Simulation summary

We ran BEEF-vdW on Mn4CuC2As (P-6m2) (on the lattice of Mn4AuC2As) and found that its computed VBM–CBM gap is 0.00 eV. When BaPbIn4O8 (Pm) is calculated with HSE06, the computed VBM–CBM gap is 3.37 eV. We ran r²SCAN+D3(BJ) on AtBr2Cl (Cmc2_1) and found that its computed VBM–CBM gap is 1.41 eV. When C22H24Se4 (P-1) is calculated with rVV10 (remark: doubtful: the cell isn't fully relaxed), the computed VBM–CBM gap is 1.28 eV. We ran HISS on ordered Ta0.125Nb0.875 (Immm) and found that its computed VBM–CBM gap is 0.00 eV. We ran HSE06 on ordered Sr2Zn0.5Cd0.5Ge2OS6 (P-4) and found that its computed VBM–CBM gap is 3.65 eV. We ran LDA on TiTaNiSi3 (Amm2) and found that its computed VBM–CBM gap is 0.00 eV. We ran r²SCAN+D3(BJ)-ATM on C5H5BO4 (P2_1/c) (+2.4% biaxial strain in the (001) plane, other dimensions held) and found that its computed VBM–CBM gap is 2.82 eV. When Ca3In2O6 (I4/mmm) is calculated with RS-DDH, the computed VBM–CBM gap is 3.11 eV. We ran SOGGA on HfNbCPb (P-3m1) and found that its computed VBM–CBM gap is 0.00 eV. When TiSnS2Se2 (P-3m1) is calculated with HSE06+D3, the computed VBM–CBM gap is 0.81 eV. We ran r²SCAN on Ni4AgSe8 (F-43m) (+2.4% uniaxial strain along [111]) and found that its computed VBM–CBM gap is 0.00 eV. We ran TPSS on FeCo2PtN (P4/mmm) (-2% biaxial strain in the (001) plane) and found that its computed VBM–CBM gap is 0.00 eV. Experiment gives unstrained BS (rhombohedral layered r-BS, R-3m) a band gap of 3.1 eV (powder, 300 K, UV-visible absorption spectroscopy). When boron monosulfide (Fmm2) (on the lattice of BSe) is calculated with LDA, the computed VBM–CBM gap is 1.36 eV. When C2H6Se6 (P2_1/c) (-1% uniaxial strain along [010]) is calculated with PBE0, the computed VBM–CBM gap is 2.05 eV. We ran GAM on Hf2Mn3Fe (R-3m) and found that its computed VBM–CBM gap is 0.00 eV. When Sc2GeO5 (C2/c) is calculated with SG4, the computed VBM–CBM gap is 4.25 eV. We ran HSE06 on Ti3ZrNb2GeSi2 (Amm2) and found that its computed VBM–CBM gap is 0.00 eV. When Na2CaHfTe4 (P2/m) (+2% biaxial strain in the (010) plane) is calculated with DD-PBE0, the computed VBM–CBM gap is 0.87 eV. When Cu4AlGa2BS8 (C2) (-1.5% biaxial strain in the (001) plane) is calculated with PBE0, the computed VBM–CBM gap is 3.52 eV. We ran r²SCAN on Cu2Ag7 (P-31m) and found that its computed VBM–CBM gap is 0.00 eV. We ran RS-DDH on C38H40Cl6N6O2S2 (P-1) and found that its computed VBM–CBM gap is 1.53 eV. When CdIn2SiO6 (R3) is calculated with rMS-RPBEl, the computed VBM–CBM gap is 1.58 eV. When NbSnS2Se2 (P-3m1) (+0.5% biaxial strain in the (0001) plane) is calculated with HSE06+D3(BJ), the computed VBM–CBM gap is 0.00 eV.